DFT results

| crystal | symmetry | observed | functional | result |
|---|---|---|---|---|
| orthorhombic CsBi3S5 | Pnma | - | r2SCAN+rVV10 | d_NN(Bi–S) 2.62 Å; d_NN(Cs–S) 3.43 Å |
| orthorhombic CuTa2Se5 | Cmcm | - | r2SCAN+rVV10 | cell volume per atom 22.6 A^3/atom |
| α-LiGaSiO4 | - | - | r²SCAN | number of 4s electrons per gallium atom in filled states 0.5; mean energy of the filled gallium 4s states measured from the valence band edge -6.02 eV; number of 4p electrons per gallium atom in filled states 0.8; mean energy of the filled gallium 4p states measured from the valence band edge -3.59 eV; number of 3p electrons per silicon atom in filled states 0.9; mean energy of the filled silicon 3p states measured from the valence band edge -3.74 eV |
| monoclinic Rb2HgUCl6 | P2_1/m | - | r2SCAN+rVV10 | cell volume per atom 33.9 A^3/atom |
| hexagonal CeCuGe | P6_3/mmc | saturation moment per atom 0.4 μB (powder, 4.2 K, magnetization to 35 T extrapolated to zero field) | r²SCAN | J_s 0.19 T; spin polarization ratio at the Fermi level 79 % |
| monoclinic Pt2IrSe6 | C2/m | - | r2SCAN+rVV10 | DOS at E_F with SOC 0.31 per eV per atom |
| TaVW | Imma | - | r²SCAN | Ta 5d PDOS at E_F (states/eV/Ta atom) 0.28; V 3d PDOS at E_F (states/eV/V atom) 0.62; W 5d PDOS at E_F (states/eV/W atom) 0.29 |
| orthorhombic V2CrSi6 | C222 | - | r²SCAN | local magnetic moment on V 0.42 μB; local magnetic moment on Cr 1.09 μB |
| HfMnRh2 | P4/mmm | - | r²SCAN | reflectance at a wavelength of 450 nm 51 %; reflectance at a wavelength of 550 nm 53 %; reflectance at a wavelength of 633 nm 56 %; reflectance at a wavelength of 650 nm 56 % |
| triclinic NaHfCl14 | P1 | - | r2SCAN+rVV10 | magnetization M 0.06 μB per atom |
| monoclinic Sm2NiSnO6 | P2_1/c | - | r2SCAN+U | number of 5d electrons per samarium atom in filled states 1.2; mean energy of the filled samarium 5d states measured from the valence band edge -2.94 eV; number of 3d electrons per nickel atom in filled states 8.2; mean energy of the filled nickel 3d states measured from the valence band edge -2.52 eV; number of 5s electrons per tin atom in filled states 0.6; mean energy of the filled tin 5s states measured from the valence band edge -6.70 eV |
| monoclinic KSrVSe4 | P2_1/m | - | r2SCAN+rVV10 | energy above the ground-state hull 0.0 meV/atom; energy of cohesion 4.07 eV atom⁻¹; crystal density 4.03 g cm⁻³ |
| Nb8Ni2PdSb4 | I-42m | - | r²SCAN | nearest-neighbour Ni–Ni distance 2.45 Å; d_NN(Nb–Ni) 2.61 Å; d_NN(Pd–Sb) 2.63 Å |
| tetragonal Y5P4S | I4/m | - | r²SCAN | bulk elastic modulus 92 GPa |
| monoclinic Ra2Eu(BO3)2 | C2/m | - | r²SCAN | ΔH_f -2.97 eV atom⁻¹ |
| tetragonal Ca2ScPt4Ga3 | P-4m2 | - | r²SCAN | wavelength of the reflectance dip 390 nm; reflectivity at the dip 36 % |